Computed values

| Compound | Symmetry | Case | Functional | Remark | Result | lab value |
|---|---|---|---|---|---|---|
| AlB₅P₆ | P6̄2m | P = 2 GPa | PBE+D3(BJ) | - | lattice parameter along the a axis 5.743 Å; lattice parameter c 6.495 Å; D_calc 2.388 g/cm^3; avg. NN distance rNN 1.887 Å; shortest Al nearest-neighbour distance 2.166 Å; largest Al–ligand distance in the first coordination shell 2.166 Å | - |
| GeSi2N4 | Pm | +2% uniaxial strain along [010] | DFT (LDA) | - | lattice parameter along the a axis 7.699 Å; length of lattice vector b 3.016 Å; lattice parameter c 7.706 Å; D_calc 3.951 g/cm^3; avg. NN distance rNN 1.752 Å; shortest Si nearest-neighbour distance 1.716 Å | - |
| TiCrB | P6̄2m | - | PET-OMat-S (machine-learned potential) | - | elastic tensor component C44 138.7 GPa; Voigt-Reuss-Hill Poisson ratio ν_VRH 0.253; longitudinal wave speed cL in a polycrystal 8.094 km/s; vt (polycrystal) 4.653 km/s; elastic-constant Debye temperature TD 691.0 K | - |
| cubic perovskite lanthanum aluminium oxide | - | +1.6% biaxial (001) strain at constant perpendicular cell length | DFT (PBEsol) | - | me* 0.53 m_e | - |
| Ta2Nb5C7 | C2/m | C2/m order with 48% unlike pairs | DFT (PBE) | - | DOS within ~0.4 eV of EF 0.350 states/eV per atom; energy relative to the C2/m ordering with 33% unlike pairs -0.905 meV atom⁻¹ | - |
| CdSnGe₂O₇ | C2 | ε_[100] = -1%, uniaxial | DFT (LDA) | - | direction-averaged hole mass mh (harmonic mean) 2.634 m_e | - |
| α-diplatinum silicide | - | (001) in-plane biaxial strain of +1% | DFT (PBEsol) | - | strain component in the direction normal to (001) -1.331 % | - |
| DyTiFe₅Co₆ | Imm2 | - | DFT (PBE) | - | lattice parameter along the a axis 4.665 Å; length of lattice vector b 8.440 Å; lattice parameter c 8.379 Å | - |
| Sc₂PCl₂I | - | atomically thin sheet, biaxial strain ε∥ = -3% | DFT (PBEsol) | - | avg. NN distance rNN 2.562 Å; vertical distance between the top and bottom atoms 8.960 Å; shortest Cl nearest-neighbour distance 2.495 Å; largest Cl–ligand distance in the first coordination shell 2.499 Å | - |
| In₃Al₃N₅P | P3m1 | +2.4% biaxial (0001) strain at constant perpendicular cell length | DFT (r2SCAN) | doubtful | E_strained − E_unstrained 13.90 meV atom⁻¹ | - |
| hexagonal close-packed elemental ruthenium | - | - | GFN1-xTB (tight binding) | - | V/N 14 Å3/atom | volume = 13.57 Å³/atom (diffraction) |
| ordered NiIn₁.₅Al₀.₅ | Cmmm | cell parameters taken from Pt₂In₃Al | DFT (PBEsol) | - | DOS within ~0.4 eV of EF 0.512 states/eV per atom | - |